Computed values

With PBEsol, we obtain for NbMo2 [P-3m1] (remark: without LO-TO splitting) a top optical phonon of 238 cm-1.

With MEAM (force field), we obtain for Fe2CoNi2 [R-3m] (remark: without LO-TO splitting) a top optical phonon of 278 cm-1.

With Tersoff (force field), we obtain for ordered Ge0.75Si0.25 [P3m1] (-0.75% equibiaxial strain in (0001)) (remark: without LO-TO splitting) a top optical phonon of 435 cm-1.

Calculations on Rb2PtC2 [P-3m1] with PBE (remark: without LO-TO splitting) yield a top optical phonon of 1776 cm-1. In the lab, Rb2PtC2 (P-3m1) shows a highest zone-centre phonon of 1833 cm⁻¹ (powder, Raman).

With PET-OMat-S (machine-learned potential), we obtain for Co2PtNi [Pmmm] (remark: without LO-TO splitting) a top optical phonon of 238 cm-1.

With GFN1-xTB (tight binding), we obtain for ordered AlP0.5As0.25Sb0.25 [Pmm2] (external pressure of 8 GPa) (remark: without LO-TO splitting) a top optical phonon of 495 cm-1.

With PBEsol, we obtain for In3GaPSb3 [Pmm2] (+1.5% biaxial strain in the (001) plane) (remark: without LO-TO splitting) a top optical phonon of 269 cm-1.

Calculations on ordered Hg0.5Zn0.5S [P6_3mc] with Stillinger-Weber (force field) (remark: without LO-TO splitting) yield a top optical phonon of 449 cm-1.

Calculations on Pt5Pd3Si8 [Pm] with PET-OMAD-S (machine-learned potential) (remark: without LO-TO splitting) yield a top optical phonon of 402 cm-1.

With PBE, we obtain for CaF2-type CoSi2 (remark: without LO-TO splitting) a top optical phonon of 332 cm-1.

With r2SCAN, we obtain for ZrSn3C4 [P-43m] (under uniaxial strain of +1.5% in the [001] direction) (remark: without LO-TO splitting) a top optical phonon of 698 cm-1.

Calculations on ordered Cd0.5Zn0.5Se [R3m] with PBEsol (remark: without LO-TO splitting) yield a top optical phonon of 211 cm-1.

Calculations on rosiaite-type PbSb2O6 with PBEsol (remark: without LO-TO splitting) yield a top optical phonon of 640 cm-1.

With PBEsol, we obtain for cubic Cu3N (under uniaxial strain of -1.2% in the [001] direction) (remark: without LO-TO splitting) a top optical phonon of 727 cm-1. In the lab, Cu3N (cubic anti-ReO3, Pm-3m) shows a highest zone-centre phonon of 629.1 cm⁻¹ (film, FTIR reflectivity and transmissivity).

With PBE, we obtain for AlIn5N6 [Cm] (remark: without LO-TO splitting) a top optical phonon of 604 cm-1.

Calculations on ordered AlTe0.25Se0.25S0.5 [P3m1] with PET-MAD-S 1.6+D3(BJ) (machine-learned potential) (remark: without LO-TO splitting) yield a top optical phonon of 458 cm-1.